Simulation summary

DD-PBE0 predicts that W(Zn) in spinel ZnGa₂O₄ (1 of 4 replaced) (remark: doubtful: the moment doesn't fit the electron count, so bands are partly filled on this k-mesh) has a theoretical maximum bandgap in the neighbourhood of the Fermi energy of 3.542 eV, a theoretical energy gap between occupied and unoccupied states of 0.000 eV, a total spin moment m_s of the cell of 3.75 μ_B and a maximum atom-resolved spin moment of 1.814 μ_B.

rMS-RPBEl gives Pb₂FeTaO₆ in I4/m, tetragonal (remark: not the ground state; doubtful: it includes the strain energy of another functional's geometry) a ΔE_f of -1.57 eV atom⁻¹.

WC gives Pd₂Au₅Zn in Pbam, orthorhombic an electronic DOS in a window of about ±0.4 eV centered on the Fermi energy of 0.282 states/eV per atom.

SevenNet-l3i5 (machine-learned potential) gives Sb(P) (8-fold site) in MgY₂Rh₄P₃ in C222, orthorhombic (1 of 9 replaced) a substitution energy of 0.24 eV.

PBEsol predicts that Mn(Ni) in MgRh₂NiN in P4/mmm, tetragonal (1 of 6 replaced) has a substitution energy of -0.45 eV.

r2SCAN+SOC predicts that Pd₃Cu (0001) in P6₃/mmc, hexagonal (11.1 Å thick film) has a surface energy γ of 1.47 J/m².

WC predicts that Va(Ga)× in YRu₂Ga₂B in P4/mmm, tetragonal (24-atom supercell) has an electronic DOS in a window of about ±0.4 eV centered on the Fermi energy of 0.457 states/eV per atom.

HSE06 gives Cd substituting for Ti (10-fold site) in Ti3Cu4 in I4/mmm (1 in 15) (remark: doubtful: it includes the strain energy of another functional's geometry) a substitution energy of 0.94 eV.

r2SCAN+SOC gives Cu substituting for Zn (next to 4 Ta and 8 Zn) in TaZn3 in P4/mmm (1 in 24) an electronic DOS in a window of about ±0.4 eV centered on the Fermi energy of 0.235 states/eV per atom.

PBEsol gives Ba₅Ag (1 1 0) in P4/mmm, tetragonal (11.7 Å thick film) a work function φ of 2.37 eV.

HSE06 gives Y₄N₃ (11-20) in R-3m, rhombohedral (8.6 Å thick film) an electronic DOS in a window of about ±0.2 eV centered on the Fermi energy of 0.521 states/eV per atom.

PBEsol gives InGa₅As₆ in P-4m2, tetragonal a lattice parameter a of 4.051 Å and a unit cell dimension c of 17.20 Å.

r2SCAN+SOC predicts that PtCu₂Al (1 1 0) in F-43m, cubic (6.3 Å thick film) has a theoretical band gap E_g of 0.00 eV.

PBEsol gives Na₂Li₂IrO₄ (0 0 1) in C2/m, monoclinic (12.0 Å thick film) an electron affinity of 2.57 eV.

PET-OMat-S (machine-learned potential) predicts that CoPtGe₄ (11-20) in R-3m, rhombohedral (8.1 Å thick film) has a surface energy γ of 0.91 J/m².

MACE-MPA-0 (machine-learned potential) gives KMnSbI₆ in P312, trigonal a volume of 45.2 Å³/atom.

HSE06 gives Hf₄Mn in I4/m, tetragonal (remark: doubtful: it includes the strain energy of another functional's geometry) a ΔE_f of 0.24 eV atom⁻¹.

mBEEF gives the (001) surface of KTlCl4 in I41/a (15.1 Å film) (remark: doubtful: it includes the strain energy of another functional's geometry) a surface energy γ of 0.12 J/m².

HSEsol predicts that CoCrAs₂ (1 0 0) in Pmn2₁, orthorhombic (6.9 Å thick film) (remark: doubtful: it includes the strain energy of another functional's geometry) has a surface energy γ of 1.44 J/m².

mBJ predicts that Va(Al)× (site 2 of 3) in InGaAl₃P₅ in P1, triclinic (40-atom supercell) has a total spin moment m_s of the cell of 3 μ_B and a maximum atom-resolved spin moment of 0.346 μ_B.

EAM (force field) gives the (110) surface of FeCo4 in I4/m (4.4 Å film) a surface energy γ of 2.26 J/m².

r2SCAN predicts that Ag(Pd) (site 3 of 4) in TiPd₉Al₂ in P4/mmm, tetragonal (1 of 36 replaced) has an electronic DOS in a window of about ±0.4 eV centered on the Fermi energy of 0.542 states/eV per atom.

rSCAN gives Cd substituting for Si in reidite (ZrSiO4) in I41/a (1 in 8) a total spin moment m_s of the cell of 2 μ_B and a maximum atom-resolved spin moment of 0.221 μ_B.

MS1 gives RbBeI₃ in C2/m, monoclinic (remark: doubtful) a hole effective mass (harmonic mean over directions) of 1.801 m_e.

r2SCAN gives Ba₃AlGaGeSi in Cc, monoclinic a volume of 31.3 Å³/atom.

r2SCAN gives Sc₅Pd₄Al in P4/mmm, tetragonal a lattice parameter a of 3.315 Å, a unit cell dimension c of 16.57 Å, a crystal density of 6.176 g/cm^3, a mean distance to the closest neighbouring atom of 2.846 Å and a minimum interatomic distance of 2.810 Å.

PBEsol+DMFT predicts that YCrPt₆ in P4/mmm, tetragonal has a largest screened d-shell local moment in the paramagnetic phase of 3.766 μ_B and a largest equal-time local magnetic moment of any d shell of 3.958 μ_B.

PBEsol gives Cᵢ× in La₃Ag₅Zn₆ in C2/m, monoclinic (28-atom simulation cell, with respect to the elemental phases) a formation energy E_f of 2.04 eV.

HSE06 gives Cu(Cr) in Hf₂Mo₃Cr in R-3m, rhombohedral (1 of 4 replaced) an electronic DOS in a window of about ±0.4 eV centered on the Fermi energy of 0.545 states/eV per atom.

mBEEF gives InAl₃As₃Sb (0 1 0) in Cm, monoclinic (8.3 Å thick film) an electron affinity of 4.14 eV.

HSEsol gives FeSi-type RuSi in P2₁3, cubic a theoretical maximum bandgap in the neighbourhood of the Fermi energy of 0.754 eV and a theoretical energy gap between occupied and unoccupied states of 0.754 eV. In experiments on it, the band gap is 0.26 eV (electrical transport).

TM gives a neutral In vacancy (next to 4 P) in In5N2P2Sb in I-4m2 (30-atom cell, from the pure elements) (remark: doubtful: it includes the strain energy of another functional's geometry) a formation energy E_f of 2.58 eV.